1. NbFe2P2 in Pnma: r²SCAN shear modulus 115 GPa, Young's modulus 294 GPa
2. Na₂UF₆ in Fddd: r2SCAN+U volume 17.9 Å³ per atom [experiment: Na2UF6 (P3): volume = 13.01 Å³/atom (diffraction)]